Task: estimate the DFT-LDA result for AlB2N3 [P63/mcm] (remark: doubtful: it includes the strain energy of another functional's geometry).
Answer: formation energy per atom -1.29 eV per atom

Task: estimate the PET-OMat-S (machine-learned potential) result for monoclinic Pd3Cd3Sb2 [Pm] (biaxially strained by +3% in the (010) plane).
Answer: strain-induced change in total energy 6.309 meV per atom and average in-plane stress (tensile positive) 1.371 GPa

Task: estimate the DFT-LDA result for trigonal ZnCd2S2Se [P3m1].
Answer: formation energy per atom -0.68 eV per atom

Q: What does DFT (r2SCAN) give for monoclinic Ti4FeS8 [C2/m] (at 5 gigapascals)?
A: The volume is 16.1 Å³/atom.
When Ti4FeS8 (C2/m) at ambient pressure is measured, the volume is 17.82 Å³/atom (diffraction).

Q: What does r²SCAN+rVV10 give for PdSeS [P21/c] (remark: without LO-TO splitting)?
A: The highest Γ-point phonon frequency is 445 cm⁻¹.

Task: estimate the DFT (PBEsol) result for PbBr2 [P42/mnm] (remark: doubtful).
Answer: effective mass of electrons 0.30 mₑ

Task: estimate the hybrid DFT (HSE06) result for cubic lead(II) metasilicate [Pm-3m].
Answer: calculated smallest direct gap 4.290 eV

Task: estimate the GFN1-xTB (tight binding) result for ZrTi3N4 [R-3m] (+0.8% biaxial strain in the (0001) plane).
Answer: strain-induced change in total energy 2.122 meV per atom and average in-plane stress (tensile positive) 3.516 GPa

Task: estimate the MACE-MPA-0 (machine-learned potential) result for cubic Li3Ag [Fm-3m].
Answer: volume 17.2 Å³/atom

Q: What does DFT (PBE) give for zinc-blende CdS [F-43m]?
A: The calculated E_g is 1.00 eV.
Experiment gives it a band gap of 2.42 eV (sphalerite, 298 K).

Q: What does DFT (r2SCAN) give for trigonal TaNb4CrN6 [P3m1] (under uniaxial strain of -0.8% in the [11-20] direction)?
A: The density of states N(E) averaged over approximately E_F ± 0.4 eV is 0.285 states/eV per atom, the strain-induced change in total energy is 1.220 meV per atom and the uniaxial stress (+ tensile, − compressive) is -4.496 GPa.

Task: estimate the DFT (PBE) result for Li2TaNbO6 [C2].
Answer: calculated E_g 3.75 eV